First-principles data

When hexagonal Si2TaW [P-6m2] is calculated with LDA, the mean atomic volume is 14.9 Å³/atom.
When hexagonal zirconium disulfide [P6_3mc] is calculated with PET-OMat-S+D3(BJ) (machine-learned potential), the mean atomic volume is 22.1 Å³/atom.
We ran PBEsol on trigonal Au2Ge2ScY [P3m1] and found that its mean atomic volume is 19.2 Å³/atom.
When monoclinic HfInMg2 [C2/m] is calculated with OFR2, the mean atomic volume is 20.5 Å³/atom.
We ran r2SCAN on hexagonal tantalum disilicide and found that its mean atomic volume is 14.4 Å³/atom. Measurements on it find a volume of 14.47 Å³/atom (diffraction).
When tetragonal Be2CdSe4Zn [I-4] is calculated with HSE06, the mean atomic volume is 21.0 Å³/atom.
We ran r²SCAN+rVV10+SOC on monoclinic AgCu4 [C2/m] and found that its mean atomic volume is 12.5 Å³/atom.
We ran r²SCAN+SOC on cubic MoSnTi6 [Pm-3] and found that its mean atomic volume is 17.2 Å³/atom.
When LaIrSb2 [P4/nmm] is calculated with r2SCAN, the mean atomic volume is 25.1 Å³/atom.
We ran HSE06 on orthorhombic calcium trisulfide [Aea2] and found that its mean atomic volume is 22.6 Å³/atom.
We ran HSE06 on NaAlSbH [P63mc] and found that its mean atomic volume is 22.4 Å³/atom.
When orthorhombic Ta2TiW3 [Cmmm] is calculated with r2SCAN, the mean atomic volume is 16.5 Å³/atom.
When hexagonal Pt6Si4Zr [P-6m2] is calculated with AM05, the mean atomic volume is 15.0 Å³/atom.
When V8Rh [I4/mmm] (+2.4% uniaxial strain along [001]) is calculated with PBEsol, the mean atomic volume is 13.0 Å³/atom.
When monoclinic Cd5S2Se2Te2Zn [Cm] is calculated with PBEsol, the mean atomic volume is 27.7 Å³/atom.
We ran r²SCAN+rVV10 on rock-salt magnesium sulfide and found that its mean atomic volume is 17.4 Å³/atom. Measurements on it find a volume of 17.61 Å³/atom (diffraction).
When ZnCd3O4 [Pm-3m] is calculated with LDA, the mean atomic volume is 11.9 Å³/atom.
When orthorhombic BCa2Co2Si [Immm] (biaxial ε_∥ = -2%, (100) plane) is calculated with PET-OMAD-S (machine-learned potential), the mean atomic volume is 17.0 Å³/atom.
When cubic carbon [Fd-3m] is calculated with rev-vdW-DF2, the mean atomic volume is 5.7 Å³/atom. Experimentally, it has a volume of 5.67 Å³/atom (313 K, diffraction).
We ran r2SCAN on rock-salt vanadium carbide [Fm-3m] and found that its mean atomic volume is 8.9 Å³/atom. Experimentally, it has a volume of 9.14 Å³/atom (diffraction).
When tetragonal CaNbO3 [I4/mcm] is calculated with HSE06, the mean atomic volume is 12.3 Å³/atom.
When rhombohedral FrSe2Y [R-3m] (uniaxial [11-20] strain of +1.6%) is calculated with HSE06, the mean atomic volume is 33.6 Å³/atom.
When Ba2RuAlO6 [Fm-3m] is calculated with HSE12 (remark: not the ground state), the mean atomic volume is 12.1 Å³/atom.
We ran HISS on tetragonal CaFeGe2Ru [I-4m2] and found that its mean atomic volume is 17.4 Å³/atom.